How well do first-principles methods describe Cu2CdSnTe4 (I-42m)?

Highest zone-center phonon (calculated without LO-TO splitting). Calculations give 166 cm⁻¹ with GAM, 191 cm⁻¹ with r²SCAN+rVV10, 188 cm⁻¹ with DFT (LDA), 190.2 cm⁻¹ with PET-OMat-S+D3(BJ) (machine-learned potential), 186.5 cm⁻¹ with DFT-r2SCAN, 184.3 cm⁻¹ with DFT-PBEsol, 172.9 cm⁻¹ with MACE-MPA-0 (machine-learned potential), 172.1 cm⁻¹ with BEEF-vdW, 180.6 cm⁻¹ with PET-MAD-S 1.6 (machine-learned potential) and 177.6 cm⁻¹ with PET-OMat-S (machine-learned potential). In the lab it is 196 cm⁻¹ (powder, Raman).